formula, symmetry, system, functional, remark, result, lab value
La4SeO3, "Pm-3m, cubic", -, GGA-PBEsol, -, density 7.147 g/cm³; mean distance to the nearest neighbour 2.706 Å; lattice constant a 5.413 Å; mean distance from Se to its 6 nearest neighbours 2.706 Å; mean distance from O to its 6 nearest neighbours 2.706 Å, -
KHCl2, "I4/mcm, tetragonal", -, GGA-PBEsol, -, density 2.011 g/cm³; mean distance to the nearest neighbour 1.976 Å; lattice constant a 6.839 Å; lattice constant c 7.839 Å; mean distance from the Cl site to its first shell of neighbours 1.558 Å, -
CrRbKH5, "Pmmm, orthorhombic", -, HSE, not the ground state, density 2.199 g/cm³; mean distance to the nearest neighbour 2.028 Å; lattice constant a 3.630 Å; lattice constant b 5.979 Å; lattice constant c 6.318 Å; mean distance from Rb to its 10 nearest neighbours 2.973 Å, -
Nb3HfCN3, "Pm-3m, cubic", -, GGA-PBEsol, -, density 9.777 g/cm³; mean distance to the nearest neighbour 2.214 Å; lattice constant a 4.428 Å; mean distance from the Nb site to its 6 nearest neighbours 2.214 Å, -
MoVTi2N4, "P-6m2, hexagonal", -, r²SCAN, -, density 6.546 g/cm³; mean distance to the nearest neighbour 2.117 Å; lattice constant a 2.838 Å; lattice constant c 10.86 Å; mean distance from the V site to its 6 nearest neighbours 2.086 Å, -
Cr2VTi3N6, "C2/m, monoclinic", -, r²SCAN, -, density 5.724 g/cm³; mean distance to the nearest neighbour 2.084 Å; lattice constant a 5.209 Å; lattice constant b 8.979 Å; lattice constant c 5.055 Å; β of the conventional cell 110.1 °, -
Sn8Au2PdNi, "I4/mmm, tetragonal", -, r²SCAN, -, density 8.953 g/cm³; mean distance to the nearest neighbour 2.767 Å; lattice constant a 6.499 Å; lattice constant c 13.25 Å; mean distance from Pd to its 8 nearest neighbours 2.830 Å; mean distance from Ni to its 8 nearest neighbours 2.734 Å, -
Nb2WTaC4, "Pmm2, orthorhombic", -, r²SCAN, -, density 11.04 g/cm³; mean distance to the nearest neighbour 2.222 Å; lattice constant a 3.008 Å; lattice constant b 5.719 Å; lattice constant c 5.233 Å; mean distance from the Nb site to its 6 nearest neighbours 2.274 Å, -
Zr2SnS3Se3, "P3m1, trigonal", -, r2SCAN+D3(BJ), -, density 4.819 g/cm³; mean distance to the nearest neighbour 2.611 Å; lattice constant a 3.733 Å; lattice constant c 18.11 Å; mean distance from the Sn site to its 6 nearest neighbours 2.638 Å, -
N2Se3O, Cc, -, r2SCAN+D3(BJ), -, density 3.953 g/cm³; mean distance to the nearest neighbour 1.718 Å; lattice constant a 8.069 Å; lattice constant b 9.480 Å; lattice constant c 7.026 Å; β of the conventional cell 118.5 °, -
Ca2Ge2PAs3, C2, -, GGA-PBEsol, -, density 4.136 g/cm³; mean distance to the nearest neighbour 2.479 Å; lattice constant a 10.52 Å; lattice constant b 6.855 Å; lattice constant c 6.866 Å; β of the conventional cell 128.7 °, -
In3P2, P-3m1, -, r²SCAN, -, density 5.472 g/cm³; mean distance to the nearest neighbour 2.794 Å; lattice constant a 4.562 Å; lattice constant c 6.842 Å; mean distance from the P site to its 7 nearest neighbours 2.905 Å, -
AgScCa2O4, "P4/mmm, tetragonal", -, HSE, -, density 3.808 g/cm³; mean distance to the nearest neighbour 2.131 Å; lattice constant a 3.948 Å; lattice constant c 8.309 Å; mean distance from the Ca site to its 8 nearest neighbours 2.695 Å, -
InMgRbCl6, "P312, trigonal", -, r²SCAN, -, density 2.661 g/cm³; mean distance to the nearest neighbour 2.602 Å; lattice constant a 6.539 Å; lattice constant c 7.371 Å; mean distance from the In site to its 6 nearest neighbours 2.533 Å, -
cubic Mg2Si, -, -1% isotropic strain within the (001) plane, HSE, -, density 2.042 g/cm³; mean distance to the nearest neighbour 2.726 Å; shortest distance from Mg to its first shell of neighbours 2.726 Å; longest distance from Mg to its first shell of neighbours 2.726 Å; strain normal to the (001) plane 0.391 %, "unstrained Mg2Si (cubic, Fm-3m): density 1.99 g/cm³ (298 K)"
BAl2P2As, P3m1, -, r²SCAN, -, density 3.043 g/cm³; mean distance to the nearest neighbour 2.225 Å; lattice constant a 3.704 Å; lattice constant c 9.258 Å; mean distance from the B site to its 4 nearest neighbours 2.186 Å, -
SnNb3S8, "P-3m1, trigonal", -, r2SCAN+D3(BJ), -, density 4.327 g/cm³; mean distance to the nearest neighbour 2.484 Å; lattice constant a 7.107 Å; lattice constant c 5.737 Å; mean distance from Sn to its 6 nearest neighbours 2.578 Å; mean distance from Nb to its 6 nearest neighbours 2.482 Å, -
Cu3Au-type InMg3, -, -, r²SCAN, -, density 3.506 g/cm³; mean distance to the nearest neighbour 3.156 Å; lattice constant a 4.463 Å; mean distance from the Mg site to its 12 nearest neighbours 3.156 Å, -
Zn3AlP2, "C2/m, monoclinic", -, GGA-PBEsol, -, density 5.002 g/cm³; mean distance to the nearest neighbour 2.496 Å; lattice constant a 22.32 Å; lattice constant b 3.161 Å; lattice constant c 5.539 Å; β of the conventional cell 104.4 °, -
ScRbS2, "R-3m, rhombohedral", -, GGA-PBEsol, -, density 3.435 g/cm³; mean distance to the nearest neighbour 2.754 Å; lattice constant a 3.807 Å; lattice constant c 22.48 Å; mean distance from the Sc site to its 6 nearest neighbours 2.597 Å, "a = 3.83 Å (single crystal, single-crystal X-ray diffraction)"
Sr2TiSnO6, I4/m, -, HSE, -, density 5.822 g/cm³; mean distance to the nearest neighbour 2.093 Å; lattice constant a 5.587 Å; lattice constant c 8.000 Å; mean distance from Ti to its 6 nearest neighbours 1.952 Å; mean distance from Sn to its 6 nearest neighbours 2.045 Å, -
ZnZr2N, R3m, -, r²SCAN, -, density 6.666 g/cm³; mean distance to the nearest neighbour 2.429 Å; lattice constant a 3.268 Å; lattice constant c 21.16 Å; mean distance from the Zn site to its 12 nearest neighbours 3.114 Å, -
Cr3VMo2Nb2C4, "I4mm, tetragonal", -, r²SCAN, -, density 7.710 g/cm³; mean distance to the nearest neighbour 2.016 Å; lattice constant a 4.376 Å; lattice constant c 14.23 Å; mean distance from Cr to its nearest neighbour 1.930 Å; mean distance from V to its nearest neighbour 1.964 Å, -
Pt3Ir, "Pmmm, orthorhombic", -, r²SCAN, -, density 21.50 g/cm³; mean distance to the nearest neighbour 2.732 Å; lattice constant a 2.784 Å; lattice constant b 3.891 Å; lattice constant c 5.544 Å; mean distance from the Pt site to its 12 nearest neighbours 2.773 Å, -
VRuO4, Cmmm, -, r²SCAN, -, density 5.987 g/cm³; mean distance to the nearest neighbour 1.902 Å; lattice constant a 6.522 Å; lattice constant b 6.607 Å; lattice constant c 2.781 Å; mean distance from the V site to its 6 nearest neighbours 1.889 Å, -
ordered Sr0.5Ca1.5Mg3Ga, "R3m, rhombohedral", -, r²SCAN, -, density 2.582 g/cm³; mean distance to the nearest neighbour 3.185 Å; lattice constant a 6.068 Å; lattice constant c 29.84 Å; mean distance from Ca to its 16 nearest neighbours 3.596 Å; mean distance from Sr to its 16 nearest neighbours 3.621 Å, -
CGe2Si7, R3m, -, r²SCAN, -, density 3.143 g/cm³; mean distance to the nearest neighbour 2.252 Å; lattice constant a 3.743 Å; lattice constant c 46.22 Å; mean distance from the C site to its 4 nearest neighbours 2.176 Å, -
Cu3Ru3W2, "Amm2, orthorhombic", -, r²SCAN, -, density 13.38 g/cm³; mean distance to the nearest neighbour 2.567 Å; lattice constant a 4.325 Å; lattice constant b 5.488 Å; lattice constant c 9.008 Å; mean distance from the Cu site to its 12 nearest neighbours 2.659 Å, -
Bi4P2Se3, "P-3m1, trigonal", -, HSE06+D3, -, density 7.792 g/cm³; mean distance to the nearest neighbour 2.839 Å; lattice constant a 4.096 Å; lattice constant c 16.64 Å; mean distance from the P site to its 6 nearest neighbours 2.910 Å, -
PdLiCsF6, "P312, trigonal", -, r²SCAN, -, density 3.809 g/cm³; mean distance to the nearest neighbour 2.048 Å; lattice constant a 5.225 Å; lattice constant c 6.644 Å; mean distance from the Cs site to its 6 nearest neighbours 2.944 Å, -
In3RhMg2, "R-3m, rhombohedral", -, r²SCAN, -, density 6.523 g/cm³; mean distance to the nearest neighbour 2.870 Å; lattice constant a 5.822 Å; lattice constant c 12.90 Å; mean distance from In to its 12 nearest neighbours 3.063 Å, -
SnAl2In, "Fm-3m, cubic", -, r²SCAN, -, density 5.453 g/cm³; mean distance to the nearest neighbour 3.052 Å; lattice constant a 7.049 Å; mean distance from the Al site to its 8 nearest neighbours 3.052 Å, -